| compound | symmetry | case | experimental value | theory | remark | result |
|---|---|---|---|---|---|---|
| NbW3Se8 | - | sheet | - | DFT (r2SCAN) | doubtful: the average over energy may be far from the value at the Fermi level itself, and can even change the other way | N(E) within ~0.2 eV of E_F 0.412 states/eV per atom |
| monoclinic MgZn3O4 | Pm, no. 6 | - | - | RPBE | doubtful: it includes the strain energy of another functional's geometry | configurational energy (Pmn21 ordering taken as zero) -1.978 meV/atom |
| orthorhombic molybdenum(VI) oxide | Pna21, no. 33 | +2.25% shear strain between [001] and [010] | unstrained MoO3 (Pnma): band gap 2.9 eV (crystalline) | HSE06@PBE | - | calculated bandgap 3.17 eV |
| trigonal rhodium aluminide | P3m1, no. 156 | - | - | DFT-PBE | - | N(E) within ~0.2 eV of E_F 0.611 states/eV per atom |
| tetragonal LiCu3 | I4/mmm, no. 139 | - | - | DFT-PBE | - | a-axis length 3.649 angstrom; c 7.346 angstrom; density ρ 6.708 g/cm^3; average nearest-neighbor distance 2.580 angstrom; minimum distance from Cu to its nearest neighbors 2.580 angstrom; largest Cu–ligand distance in the first coordination shell 2.589 angstrom |
| monoclinic Ta2PSbS2 | Cm, no. 8 | - | - | MS2 | doubtful: it includes the strain energy of another functional's geometry | ΔE_f -0.58 eV atom⁻¹ |
| AlBAs2 | R3m | - | - | DFT (LDA) | - | density ρ 4.368 g/cm^3; average nearest-neighbor distance 2.166 angstrom; a-axis length 3.655 angstrom; c 18.50 angstrom; first-shell ⟨d⟩ at the As site 2.225 angstrom |
| trigonal RhPt2Ni | P3m1, no. 156 | - | - | DFT (r2SCAN) | - | magnetization M 0.72 μ_B/atom |
| bismuth(III) telluride | - | sheet | - | DFT-PBEsol | - | EA 4.44 eV |
| monoclinic Fe7Co6Ni | P2/m, no. 10 | +0.5% biaxial strain in the (001) plane | - | DFT (r2SCAN) | - | N(E) within ~0.4 eV of E_F 0.522 states/eV per atom; spin polarisation in the vicinity of the Fermi level -49.13 %; largest on-site spin moment 3.110 Bohr magnetons |
| hexagonal aluminum oxide | P61, no. 169 | - | Al2O3 (R-3c): volume 8.53 Å³/atom (diffraction) | DFT-PBE | - | average volume per atom 12.5 Å³/atom |
| B4 magnesia | - | +0.75% biaxial strain in the (0001) plane | unstrained MgO (Fm-3m): volume 9.35 Å³/atom (300 K, diffraction) | PBE+D3 | - | average volume per atom 12.3 Å³/atom |